DFT results

ScIn$_3$O$_6$ (space group P$\bar{3}$m1, no. 164) was studied in MACE-MPA-0 (machine-learned potential) (remark: without LO-TO splitting), where its top zone-centre optical mode equals 592 cm-1.
cubic perovskite TlGeI$_3$ was studied in PBEsol (remark: without LO-TO splitting), where its top zone-centre optical mode equals 93 cm-1.
wurtzite AlSb (+2.4% biaxial strain in the (11-20) plane, other dimensions held) was studied in PBE (remark: without LO-TO splitting), where its top zone-centre optical mode equals 293 cm-1. Experiment gives unstrained AlSb (F-43m) a highest zone-centre phonon of 319 cm⁻¹ (infrared reststrahlen reflectivity).
TiNb$_2$N$_3$ (space group P$\bar{3}$m1, no. 164) was studied in SevenNet-l3i5 (machine-learned potential) (remark: without LO-TO splitting), where its top zone-centre optical mode equals 572 cm-1.